Compound & Symmetry & System & Method & Result & expt. \\
\hline
orthorhombic CoDy3O6 & Cmc21, #36 & - & r²SCAN+U & density ρ 8.09 g/cm³; energy relative to competing phases 25 meV per atom & - \\
hexagonal NZnZr2 & P63/mmc, #194 & - & r2SCAN & net spin moment 0.00 μB/atom & - \\
orthorhombic Cu13Ni3 & Amm2, #38 & - & r2SCAN & bulk modulus B 174 GPa & - \\
orthorhombic Ge2LiN3 & Cmc21, #36 & - & r2SCAN & heat of formation -0.45 eV per atom & - \\
hexagonal BCa3O3P & P63/mmc, #194 & - & r2SCAN & average volume per atom 16.4 Å^3/atom & - \\
rhombohedral BrNRaSr & R-3m, #166 & - & AFQMC on cohesion (against r²SCAN+rVV10) & cohesive energy correction ΔE_coh from AFQMC -0.17 eV per atom & - \\
Ag3NbS4 & P-43m & - & r²SCAN+rVV10 & heat of formation -0.51 eV per atom & - \\
ε-TiH2 & I4/mmm & - & r2SCAN & density ρ 3.89 g/cm³; energy relative to competing phases -64 meV per atom; atomization energy per atom 3.66 eV per atom; density of states at the Fermi level 0.29 per eV per atom & density = 3.9 g/cm³ (tetragonal); TiH2 (phase not stated): cohesive energy = 3.59 eV per atom \\
orthorhombic Fe14GaTi & Cmmm, #65 & - & r2SCAN & bulk modulus B 159 GPa & - \\
Na2MnTiS4 & P2/m & - & HSE06 & maximum atomic magnetic moment μ_max 4.40 μB; magnetization 0.00 T; energy of the lowest non-ferromagnetic order relative to the ferromagnetic state -7 meV per magnetic atom & - \\
NbMn2NiP2 & Pmc21 & - & r2SCAN & density ρ 7.02 g/cm³; energy relative to competing phases 30 meV per atom; atomization energy per atom 4.77 eV per atom; density of states at the Fermi level 0.57 per eV per atom & - \\
orthorhombic La2Ni & Pnma, #62 & - & derived from VASP (r²SCAN) and from the RPA on formation and cohesion (on r²SCAN's orbitals) & random-phase approximation energy of formation relative to the DFT value 0.091 eV per atom & - \\
LiMgAs & F-43m & - & r2SCAN & heat of formation -0.90 eV per atom & - \\
rhombohedral AlPSZn & R3m, #160 & - & r2SCAN & heat of formation -0.87 eV per atom & - \\
rhombohedral CeNaSe2 & R-3m, #166 & - & r²SCAN+rVV10 & heat of formation -1.95 eV per atom & - \\
hexagonal Al5Co2 & P63/mmc, #194 & - & r2SCAN & bulk modulus B 139 GPa & - \\
cubic Fe13Ga3 & Pm-3m, #221 & double counting: fixed, bands: r2scan, kelvin: 300 & r²SCAN+DMFT at 300 K with a fixed double counting & share of the density of states projected onto magnetic ions at the poorer gap edge in dynamical mean-field theory (0 if there is no gap or a wide band sets it) 0.00 % & - \\
orthorhombic N2Ti4Zn & Cmcm, #63 & - & r2SCAN & bulk modulus B 193 GPa & - \\
tetragonal Ge2InLa2(201) slab & P4/mbm, #127 & - & r2SCAN & surface energy 0.85 J/m^2 & - \\
orthorhombic NaO4ScSn & Pmc21, #26 & - & HSE06 & calculated energy band gap 4.51 eV & - \\
tetragonal B4Ir4Sr(110) slab & P42/n, #86 & - & PBEsol & surface energy 1.71 J/m^2 & - \\
Ca3SiBr2 & Immm & - & r²SCAN+rVV10 & bulk modulus B 32 GPa & - \\
wurtzite AlN & P63mc, #186 & - & r2SCAN & average volume per atom 10.4 Å^3/atom & volume = 10.43 Å³/atom (diffraction) \\
tetragonal In2P4SnZn & I-4, #82 & - & r²SCAN+rVV10 & shear elastic modulus 38 GPa; Young's modulus (Y) 97.8 GPa & - \\